| crystal | symmetry | system | functional | remark | result | experiment |
|---|---|---|---|---|---|---|
| TaGaC$_{2}$ | P6$_{3}$mc, #186 | - | DFT (PBE) | - | volume 13.5 Å³/atom | - |
| MnSr$_{2}$O$_{4}$ | I4/mmm, #139 | uniaxial strain ε = -2% along [110] | r2SCAN meta-GGA | - | hole mass (harmonic mean over directions) 1.952 m_e; largest spin moment on one atom 2.717 μB; energy relative to the unstrained cell 4.228 meV/atom; uniaxial stress, positive in tension -5.130 GPa | unstrained MnSr2O4 (K2NiF4 type, I4/mmm): ordered moment 2.42 μB (for Mn, along c, neutron diffraction) |
| Ga$_{3}$P$_{2}$Sb | P2/m, #10 | - | LDA (VWN) | - | computed band gap 0.00 eV | Ga3P2Sb (alloy, F-43m): band gap 1.65 eV (film) |
| Mn2PdPtNi4 | Pmm2 | - | DFT (PBE) | - | magnetic moment 1.16 μB/atom | - |
| IrSrPb$_{2}$O$_{6}$ | Fm$\bar{3}$m, #225 | at 9 GPa | DFT (PBEsol) | - | volume 13.9 Å³/atom | - |
| Zn$_{2}$STe | P3m1, #156 | - | PET-OMAD-S (machine-learned potential) | - | bulk modulus 59 GPa | - |
| Zn$_{2}$CdS$_{2}$Te | P3m1, #156 | - | PET-OMat-S (machine-learned potential) | - | lowest optical phonon at the zone centre (negative if imaginary) 22.72 cm⁻¹ | - |
| Sn5Ge3Si2 | Cm | - | PBE+D3(BJ) | doubtful | density of states within about 0.2 eV of the Fermi level 0.065 states/eV per atom | - |
| wurtzite AlAs | P63mc | on the lattice of GaAs | PBE+D3(BJ) | without LO-TO splitting | highest zone-center phonon 357 cm-1 | unstrained AlAs (zinc blende, F-43m): highest zone-centre phonon 363 cm⁻¹ (Raman) |
| Heusler SnNi$_{2}$Mn | - | uniaxial strain ε = -1% along [110] | DFT (PBEsol) | - | density 9.136 g/cm³; mean distance to the nearest neighbour 2.576 Å; shortest distance from Mn to its first shell of neighbours 2.575 Å; longest distance from Mn to its first shell of neighbours 2.586 Å; mean transverse strain 0.425 % | - |
| AlInO$_{3}$ | R3c, #161 | - | r²SCAN+rVV10 | - | hole mass (harmonic mean over directions) 2.780 m_e | - |
| beta-magnesium chloride | - | - | HSE06@PBE | - | computed band gap 6.92 eV | MgCl2 (R-3m): band gap 9.2 eV |